{"formula": "Li-Ag compound LiAg2", "sg": "Fd-3m", "xc": "SevenNet-0 (machine-learned potential)", "longitudinal sound speed in the polycrystalline material [km/s]": 3.688, "vt (polycrystal) [km/s]": 1.719, "θD^el [K]": 211.2}
{"formula": "strontium copper oxide (Sr2Cu3O5)", "sg": "Immm", "case": "-2.25% (001) biaxial strain, out-of-plane dimension fixed", "xc": "r2SCAN", "remark": "doubtful", "strain energy per atom [meV atom⁻¹]": 13.62}
{"formula": "Ga5P2AsSb2", "sg": "I-4m2", "xc": "HSE06", "calculated min. direct gap [eV]": 1.052, "median energy of optical transitions [eV]": 4.466}
{"formula": "MnFeCo4Ga2", "sg": "R3m", "case": "R3m order with 50% unlike pairs", "xc": "r2SCAN+rVV10", "electronic density of states near the Fermi level (within about 0.4 eV) [states/eV per atom]": 0.615, "near-EF spin polarization [%]": -12.41, "maximum local spin moment [μ_B]": 3.204}
{"formula": "Cd3MgS2Te2", "sg": "Pmm2", "case": "-0.8% biaxial strain in the (100) plane", "xc": "r2SCAN", "distance from Mg to its farthest first-shell neighbor [Å]": 2.760, "strain perpendicular to the (100) plane [%]": 0.796}
{"formula": "zinc indium aluminum selenide (Zn3InAlSe6)", "sg": "R3", "case": "+1.5% (0001) biaxial strain", "xc": "PBEsol", "cell volume per atom [A^3/atom]": 24.7}
{"formula": "spinel Co3Se4", "sg": "Fd-3m", "xc": "BEEF-vdW", "electronic density of states near the Fermi level (within about 0.4 eV) [states/eV per atom]": 0.795}
{"formula": "tantalum cobalt aluminum arsenide (Ta2Co2AlAs)", "sg": "I-42d", "case": "at the lattice parameters of Ta2Co2AlSb", "xc": "vdW-DF2", "calculated min. direct gap [eV]": 0.832}
{"formula": "C4H11NO2S", "sg": "Pmn21", "xc": "CHGNet 0.3.0+D3(BJ) (machine-learned potential)", "remark": "doubtful: it relaxed to a cell whose proportions differ from the given one's by over 8%", "cell volume per atom [A^3/atom]": 8.4, "measured": "volume = 8.89 Å³/atom (100 K, diffraction)"}
{"formula": "Nb2FeTeS5", "sg": "Cm", "xc": "rVV10", "cell volume per atom [A^3/atom]": 21.0}
{"formula": "β-Nb2C", "xc": "LDA", "electronic density of states near the Fermi level (within about 0.2 eV) [states/eV per atom]": 0.452}
{"formula": "CsAgAu2Se2", "sg": "C2/m", "case": "-1.6% biaxial strain in the (001) plane", "xc": "PBEsol", "harmonic average of the effective mass of holes over crystal directions [m_0]": 0.407, "strain energy per atom [meV atom⁻¹]": 1.046, "average in-plane stress (tensile positive) [GPa]": -0.352}
{"formula": "C5H8F4N2O", "sg": "C2/c", "xc": "HSE06+BSE", "Eb^exc of the direct-exciton ground state [eV]": 3.218, "n(589 nm) with excitonic effects": 1.615}
{"formula": "chromium iridium arsenide (CrIr5As)", "sg": "P4/mmm", "case": "at the lattice parameters of CrPt5As", "xc": "r2SCAN", "magnetic moment per atom [μB/atom]": 0.15}
{"formula": "ruthenium bismuth bromide (RuBi4Br2)", "sg": "I4/m", "case": "+3% (110) biaxial strain, out-of-plane dimension fixed", "xc": "rev-vdW-DF2", "strain energy per atom [meV atom⁻¹]": 9.147, "average in-plane stress (tensile positive) [GPa]": 1.487}
{"formula": "Co-Ga-Pb compound Co4Ga3Pb", "sg": "P4/mmm", "xc": "PET-OMat-S (machine-learned potential)", "formation energy per atom [eV/atom]": 0.00}